Computed values

Task: estimate the r2SCAN result for the La-Pd-In compound La<sub>3</sub>Pd<sub>2</sub>In<sub>9</sub> (#71).
Answer: Re ε<sub>r</sub> at 633 nm wavelength -5.2 and imaginary part of the dielectric constant at a wavelength of 633 nm 24

Q: What does HSE06 give for hexagonal delafossite AgFeO<sub>2</sub>?
A: The calculated E<sub>g</sub> is 2.5 eV.
In the lab, AgFeO2 (3-layer polytype, R-3m) shows an optical gap of 1.82 eV (powder, diffuse reflectance).

Q: What does r2SCAN give for strontium rhodium boride (SrRh<sub>2</sub>B<sub>2</sub>) (#139)?
A: The Sr-4d N(E<sub>F</sub>) per eV per Sr atom is 0.15, the Rh-4d N(E<sub>F</sub>) per eV per Rh atom is 0.10 and the B-2p N(E<sub>F</sub>) per eV per B atom is 0.12.

Q: What does r2SCAN give for K2UTeO7 (P21/c)?
A: The r2SCAN band gap without spin-orbit coupling is 2.30 eV.

Task: estimate the r²SCAN+rVV10 result for cesium potassium gold oxide (Cs<sub>2</sub>KAuO<sub>2</sub>) (#136).
Answer: formation enthalpy -1.1 eV atom⁻¹

Task: estimate the r2SCAN result for the La-Co-Rh-Pd compound La<sub>8</sub>CoRh<sub>2</sub>Pd (#10).
Answer: net spin moment 0.0 Bohr magnetons per atom

Task: estimate the HSE06 result for actinium iron oxide (AcFeO<sub>3</sub>) (#221).
Answer: size of the largest magnetic moment inside any iron atomic sphere 3.95 μ_B

Task: estimate the r2SCAN result for the Fe-Co-Rh compound Fe<sub>4</sub>CoRh<sub>3</sub> (#123).
Answer: saturation magnetization 2.03 T and spin polarization ratio at the Fermi level -70 %